Calculated properties

crystal	space group	method	remark	magnetization M [μB per atom]	experimental value
alpha-C2Ce	-	rev-vdW-DF2	-	0.00	-
cubic Laves phase GdIr2	-	HSEsol	-	2.36	saturation moment per atom = 2.3 μB (MgCu2 type, 0 K)
Eu3In2P4	Pnnm	rVV10	-	2.32	-
Mn3Si	Fm-3m	BEEF-vdW	-	0.25	-
alpha-IrLi2O3	C2/m	vdW-DF2	-	0.00	-
L10 FePt	P4/mmm	DFT (PBEsol)	in its own antiferromagnetic order	0.00	net moment = 1.7 μB/atom
Cr2SiO4	Fddd	HSE06 hybrid DFT	in its own antiferromagnetic order	0.00	-
Al3CeNi2	P6/mmm	BLYP	in its own antiferromagnetic order	0.00	-
hexagonal Laves phase LaOs2	-	MS2	-	0.00	-
AlB2-type B2V	P6/mmm	r2SCAN0	-	0.00	-
NiWO4	P2/c	LAK	in its own antiferromagnetic order	0.00	-
GaTi2	P63/mmc	DFT-LDA	-	0.00	-